{"compound": "Y3Ti3Al2C2", "space_group": "P4mm", "method": "PET-OMat-S (machine-learned potential)", "bulk elastic modulus [GPa]": 95}
{"compound": "ordered CdSe0.25Te0.75", "space_group": "Cm", "method": "LDA", "remark": "doubtful: it includes the strain energy of another functional's geometry", "E − E(Pm) [meV atom⁻¹]": 0.34}
{"compound": "CuAl3", "space_group": "P4/mmm", "method": "PBE", "density of states within about 0.2 eV of the Fermi energy [states/eV per atom]": 0.294, "average Fermi velocity [10⁵ m/s]": 11.11, "GH [GPa]": 48.72, "VRH Young's modulus [GPa]": 124.6, "Poisson's ratio (Voigt–Reuss–Hill average)": 0.278, "longitudinal wave velocity of the polycrystalline aggregate [km s⁻¹]": 6.315}
{"compound": "NbW3S8", "space_group": "Imm2", "system": "biaxially strained by -3% in the (010) plane, cell otherwise fixed", "method": "rev-vdW-DF2", "density of states within about 0.4 eV of the Fermi energy [states/eV per atom]": 0.299, "E_strain [meV atom⁻¹]": 31.30, "direction-averaged in-plane stress σip (positive for tension) [GPa]": -9.504}
{"compound": "chalcopyrite AgGaSe2", "system": "+1.6% [100] uniaxial strain", "method": "PET-OMat-S (machine-learned potential)", "atomic volume [Å³ per atom]": 25.9, "experiment": "unstrained AgGaSe2 (I-42d): volume 24.26 Å³/atom (diffraction)"}
{"compound": "CuPt-type In0.5Ga0.5P", "system": "at 1.5 gigapascals", "method": "HSE06@PBE", "calculated minimum vertical band gap [eV]": 1.587, "experiment": "In0.5Ga0.5P (CuPt-ordered, R3m) at ambient pressure: band gap 1.85 eV (298 K, ordered alloy, smallest gap observed)"}
{"compound": "PbZrO3", "space_group": "I4/m", "method": "r2SCAN+rVV10", "atomic volume [Å³ per atom]": 16.8, "experiment": "PbZrO3 (Pbam): volume 14.27 Å³/atom (100 K, diffraction)"}
{"compound": "Lu4As3P", "space_group": "Pm-3m", "method": "PET-MAD-S 1.6 (machine-learned potential)", "lowest ω_opt(Γ) (< 0 if imaginary) [cm-1]": 84.00}
{"compound": "GePbCSn", "space_group": "R3m", "method": "LDA", "density of states within about 0.2 eV of the Fermi energy [states/eV per atom]": 0.429}
{"compound": "K3AgCr2O8", "space_group": "P-3m1", "method": "HSE06", "calculated minimum vertical band gap [eV]": 3.669}
{"compound": "TeSe3", "space_group": "P4/mmm", "system": "+1.6% [001] uniaxial strain", "method": "r2SCAN+D3(BJ)", "density of states within about 0.2 eV of the Fermi energy [states/eV per atom]": 0.507, "σ (uniaxial, tension positive) [GPa]": 1.207}
{"compound": "Zn4ZrP2Bi2", "space_group": "P4/mmm", "method": "MACE-MPA-0 (machine-learned potential)", "formation energy per atom [eV atom⁻¹]": -0.10}
{"compound": "RhCo2Ag", "space_group": "P3m1", "method": "PW91", "formation energy per atom [eV atom⁻¹]": 0.19}
{"compound": "IrNi2Si6", "space_group": "P-3m1", "method": "rVV10", "atomic volume [Å³ per atom]": 14.5}
{"compound": "ZrTiO4", "space_group": "C2/m", "system": "+2.4% uniaxial strain along [010], other dimensions held", "method": "MACE-MPA-0+D3(BJ) (machine-learned potential)", "E_strain [meV atom⁻¹]": 5.907, "σ (uniaxial, tension positive) [GPa]": 5.665}
{"compound": "ordered In0.6Ga0.4P0.8As0.2", "space_group": "R3m", "system": "at 2 gigapascals", "method": "PBEsol", "atomic volume [Å³ per atom]": 23.1}
{"compound": "Sn2ZrTiO6", "space_group": "I4mm", "method": "PBE", "hole effective mass mh* harmonically averaged over directions [m0]": 0.483}
{"compound": "Ni2AlO4", "space_group": "Fd-3m", "method": "r²SCAN", "atomic volume [Å³ per atom]": 9.5}
{"compound": "B2 IrAl", "method": "PW91", "average Fermi velocity [10⁵ m/s]": 4.707}
{"compound": "MgCdZnO3", "space_group": "P3m1", "method": "PBEsol", "atomic volume [Å³ per atom]": 10.7}
{"compound": "ordered Sn0.25Si0.75", "space_group": "P3m1", "system": "under biaxial strain of +1.6% in the (0001) plane", "method": "revPBE", "E_strain [meV atom⁻¹]": 5.761, "direction-averaged in-plane stress σip (positive for tension) [GPa]": 2.325}
{"compound": "PtNi3", "space_group": "Cmmm", "method": "PBE", "net magnetic moment μ [μB per atom]": 0.57, "experiment": "Ni0.75Pt0.25 (alloy): saturation moment per atom 0.44 μB"}
{"compound": "GeS", "system": "sheet", "method": "PBE", "EA [eV]": 3.34}
{"compound": "Ti3Mo3C4Si2", "space_group": "P3m1", "system": "under biaxial strain of +0.8% in the (0001) plane", "method": "PET-OMAD-S (machine-learned potential)", "E_strain [meV atom⁻¹]": 1.242, "direction-averaged in-plane stress σip (positive for tension) [GPa]": 2.086}